Computed values

| compound | symmetry | system | method | result | lab value |
|---|---|---|---|---|---|
| BiSe | I4/mmm | - | HSE06 with spin-orbit coupling | energy gap E_g from HSE06 with spin-orbit interaction 0.00 eV; signed inversion gap at the HSE06 level (positive if normal, negative if inverted) -0.30 eV | - |
| Na3ScF6 | P21/c | - | HSE | theoretical minimum direct energy gap 9.42 eV | - |
| Li2HgOBr2 | Cmc21 | - | r2SCAN+rVV10 | net spin moment 0.00 Bohr magnetons per atom | - |
| RhAsTe | P213 | - | r²SCAN | calculated density 8.50 g/cm³; E_compound − E_competing phases 8 meV/atom; cohesive energy 4.08 eV/atom | RhAsTe (pyrite type, Pa-3): density = 8.66 g/cm³ (298 K, X-ray density) |
| MgZrTa2O8 | C2/c | - | GGA-PBEsol | net spin moment 0.00 Bohr magnetons per atom | - |
| CaZn2P2 | P-3m1 | - | r²SCAN | ε_∞ 9.65; lowest zone-center optical phonon frequency 92 cm^-1; max. Gamma-point phonon frequency (incl. LO/TO splitting) 342 cm^-1; average frequency of the IR-active modes 234 cm^-1 | - |
| Na2Pb2O3 | R32 | - | r2SCAN, of the electrons alone, at long wavelengths | refractive index n 2.179; birefringence magnitude 0.099 | - |
| Y5Ir3 | P63/mcm | - | r²SCAN | transport spin polarisation P_t (negative for minority spin) 0.0 %; minimum plasma energy ħω_p over all directions 1.98 eV; free-carrier plasma frequency along the direction where it is highest 2.23 eV; ρλ product 32.7 10⁻¹⁶ Ω m²; resistivity times electron mean free path along the axis where the product is smallest 27.0 10⁻¹⁶ Ω m²; highest ρλ among the transport axes 36.6 10⁻¹⁶ Ω m² | - |
| CsCl-type PdIn | - | - | GGA-PBEsol | net spin moment 0.00 Bohr magnetons per atom | - |
| wurtsalt ZnZrN2 | P3m1 | - | r²SCAN | Fröhlich polaron mass for holes 0.740 mₑ; Fröhlich hole–LO-phonon coupling constant α 1.05; hole Fröhlich polaron binding energy E_pol 78.2 meV; ⟨ħω_LO⟩ 74 meV; high-frequency relative permittivity used in polaron modelling 7.94; total (electronic + ionic) dielectric constant used for polaron modeling 36.6 | - |
| Be3ZnPo4 | R3m | - | r²SCAN | static dielectric constant κ 10.9 | - |
| Cd2Ti3O8 | C2/m | - | r²SCAN | net spin moment 0.00 Bohr magnetons per atom | - |
| LuFeCuGe2 | I-4m2 | - | r²SCAN | V/N 16.2 Å³/atom | - |
| InTa2S4 | R-3m | - | r2SCAN+rVV10 | net spin moment 0.00 Bohr magnetons per atom | - |
| LiF | P42/mnm | - | HSE | theoretical minimum direct energy gap 9.84 eV | LiF (Fm-3m): band gap = 13.7 eV (single crystal, direct) |
| B2 LuZn | Pm-3m | - | r²SCAN | electrical resistivity due to phonon scattering at 300 K in the direction of highest conductivity, calculated with r²SCAN 19.95 μΩ-cm; r2SCAN electrical resistivity anisotropy ratio (max/min) 1; ρ_ph(77 K) from Ziman's resistivity formula 3.72 μΩ-cm; r2SCAN phonon-limited TCR at 300 K 0.35 % per K; Drude momentum relaxation time at T = 300 K calculated with r²SCAN 9.0 fs; Drude plasma frequency calculated with r2SCAN 5.21 eV | - |
| YRuSi3 | I4mm | - | r²SCAN | heat of formation -0.69 eV/atom | - |
| Zr3TiPb2C2 | P3m1 | - | r²SCAN | heat of formation -0.75 eV/atom | - |
| KAlSi | P4/nmm | - | r²SCAN | ρ(300 K) for 8 nm × 8 nm wire from r2SCAN 89.6 μΩ-cm | - |
| SbSCl | Pnma | - | r2SCAN, of the electrons alone, at long wavelengths | birefringence magnitude 0.640; refractive index n 2.572 | - |
| orthorhombic CsSnBr3 | - | - | r2SCAN+rVV10 | heat of formation -1.36 eV/atom | - |
| CsCl-type LaAg | Pm-3m | - | r²SCAN | V/N 27.8 Å³/atom | volume = 26.58 Å³/atom (diffraction) |
| HfCoH3 | Cmcm | - | r²SCAN | theoretical electronic band gap 0.00 eV | - |
| Li2Mg2HgCd5 | P4/mmm | - | r²SCAN | heat of formation -0.18 eV/atom | - |
| CsNa(IO3)2 | R3 | temperature: 300 | Boltzmann equation in PET-MAD, on a structure that the potential relaxed and DFT didn't | average κ_L at 300 K (MLIP, BTE) 0.77 W/mK; κ_L along the highest-κ_L direction (BTE, MLIP, 300 K) 0.86 W/mK; MLIP-BTE phonon thermal conductivity at 300 K, minimised over all directions 0.58 W/mK; ratio of largest to smallest principal lattice thermal conductivity at 300 K from the phonon Boltzmann equation with a machine-learnt potential 1.47; direction-averaged LTC in the isotopically pure limit at 300 K (MLP-based phonon BTE) 0.77 W/mK; mean frequency-normalised phonon linewidth at 300 K from MLIP-based Boltzmann transport 6.9 % | - |
| LiCaCd | Pnma | - | r²SCAN | theoretical electronic band gap 0.00 eV | - |
| SrCaNF | R3m | - | r²SCAN | optical dielectric constant calculated with r2SCAN 4.15 | - |
| Li4Pb7 | Immm | - | r2SCAN+rVV10 | net spin moment 0.00 Bohr magnetons per atom | - |
| SbNS2Cl6 | Immm | - | r2SCAN+rVV10 | heat of formation -0.53 eV/atom | - |
| Sr2Mg2Zn | Immm | - | r²SCAN | calculated density 2.99 g/cm³; E_compound − E_competing phases 86 meV/atom; cohesive energy 1.76 eV/atom; total DOS at the Fermi energy 0.73 per eV per atom | - |
| CaAl2S4 | I422 | temperature: 300 | Boltzmann equation in PET-MAD, on a structure that the potential relaxed and DFT didn't | average κ_L at 300 K (MLIP, BTE) 2.47 W/mK; κ_L along the highest-κ_L direction (BTE, MLIP, 300 K) 5.16 W/mK; MLIP-BTE phonon thermal conductivity at 300 K, minimised over all directions 1.12 W/mK; ratio of largest to smallest principal lattice thermal conductivity at 300 K from the phonon Boltzmann equation with a machine-learnt potential 4.58; direction-averaged LTC in the isotopically pure limit at 300 K (MLP-based phonon BTE) 2.48 W/mK; mean frequency-normalised phonon linewidth at 300 K from MLIP-based Boltzmann transport 3.5 % | - |
| CsCl-type ScPt | - | - | GGA-PBEsol | smallest principal value of the phonon-limited resistivity tensor at 300 K 19.28 μΩ-cm; ratio of the largest to the smallest principal resistivity 1.00; ρ_ph(77 K) from Ziman's resistivity formula 4.48 μΩ-cm; temperature coefficient of resistivity (TCR) due to electron-phonon scattering at 300 K 0.34 % per K; Drude relaxation time at 300 K 4.7 fs; PBEsol plasma energy 7.33 eV | - |